DFT results

Task: estimate the r2SCAN meta-GGA result for the (30-31) surface plane of KPt5 (space group P6/mmm, No. 191).
Answer: work function φ 4.48 eV

Q: What does r2SCANh give for La7YAg8O16 (space group P-1, No. 2)?
A: The total magnetic moment per atom is 0.00 μB/atom.

Task: estimate the HSEsol result for K16Bi7ScCl40 (space group Cm, No. 8).
Answer: V/N 26.7 Å³/atom

Q: What does r2SCAN+rVV10 give for Sc4SbTe3 (space group I4/mmm, No. 139)?
A: The elongation of the crystal's equilibrium form is 1, the degree of flatness of the equilibrium particle shape is 1.089, the area fraction of the dominant facet family in the Wulff shape is 60 %, the average surface energy γ_avg of the Wulff particle is 0.61 J m-2, the formation energy at a particle size of 5 nm is -1.135 eV/atom and the Wadell sphericity of the Wulff polyhedron is 0.83.

Q: What does r2SCAN+rVV10 give for Ba3Lu4O9 (space group R32, No. 155)?
A: The calculated band gap is 3.51 eV.
As measured, Ba3Lu4O9 (R3) has a band gap of 5.64 eV (powder, diffuse reflectance).

Task: estimate the r2SCAN+rVV10 result for InSnBr3 (space group R3c, No. 161).
Answer: V/N 33.8 Å³/atom

Task: estimate the HSE06 hybrid DFT result for ScNbNi2Sn2 (space group I-42d, No. 122).
Answer: calculated Eg^dir 0.76 eV and calculated Eg^SOC 0.76 eV

Task: estimate the HSE06 hybrid DFT result for Ti5Nb2O14 (space group P4_2/mnm, No. 136).
Answer: calculated band gap 0.08 eV

Task: estimate the r2SCAN meta-GGA result for Ti4MoC5 (space group I4/m, No. 87).
Answer: shear modulus of elasticity 212 GPa and E 509 GPa

Task: estimate the r2SCAN meta-GGA result for BaLa2ZnO5 (space group I4/mcm, No. 140).
Answer: formation energy per atom -3.07 eV/atom

Q: What does GGA-PBEsol give for Ti8CN7 (space group Fm-3m)?
A: The total magnetic moment per atom is 0.00 μB/atom.

Q: What does r2SCAN meta-GGA give for Ba6Ga5N (space group R-3c)?
A: The formation energy per atom is -0.57 eV/atom.